Calculations on Mn7Ir5 (space group Pmmm) with r2SCAN yield a theoretical density of 13.54 g/cc, a formation energy with respect to competing phases of 2 meV atom⁻¹, a cohesion energy of 5.28 eV per atom and a density of states at the Fermi level of 0.45 per eV per atom.
Calculations on Mn7Rh8P (space group Pm-3m) with r2SCAN+rVV10 yield a computed Eg of 0.00 eV.
With r2SCAN+rVV10, we obtain for WOI2 (space group P-1) a theoretical density of 6.50 g/cc, a formation energy with respect to competing phases of 61 meV atom⁻¹, a cohesion energy of 4.41 eV per atom and a density of states at the Fermi level of 0.38 per eV per atom.
Calculations on Ni9Se2S4 (space group P321) with r2SCAN yield a formation energy from the elements of -0.38 eV per atom.
With r2SCAN+U, we obtain for NaBa2Cu2O5 (space group Immm) a formation energy from the elements of -1.68 eV per atom.
With r2SCAN, we obtain for SrSnNbN3 (space group P4/nmm) a formation energy from the elements of -0.86 eV per atom.
Measurements on FeMoO4 (C2/m) find a formation enthalpy of -1060 kJ/mol (298 K, Kubaschewski's thermochemical tables). Calculations on FeMoO4 (space group P2/c) with r2SCAN+U yield a formation energy from the elements of -1.85 eV per atom.
Calculations on MnZrO4 (space group I4_1md) with r2SCAN (remark: not an altermagnet) yield a degree of spin polarisation of a current flowing in the best direction of 0.00 %, a maximal altermagnetic spin-splitting energy of 0.00 eV and an average altermagnetic spin splitting of 0.000 eV.
Calculations on Sr2MnO3 (space group Pmn2_1) with r2SCAN yield a formation energy from the elements of -2.59 eV per atom.
Calculations on MnGaB (space group Cmcm) with r2SCAN yield a max. atomic moment of 2.81 μB, a net magnetization of 0.00 T, a magnitude of the spin polarization at the Fermi level of 0.00 % and an energetic preference for ferromagnetism over the lowest-lying alternative ordering of -118 meV per magnetic atom.
With r2SCANh, we obtain for FeO2 (space group P42/mnm) a total magnetic moment per atom of 0.00 μ_B/atom.
Calculations on Sb(TeO3)I (space group R32) with r2SCAN yield a formation energy from the elements of -0.99 eV per atom.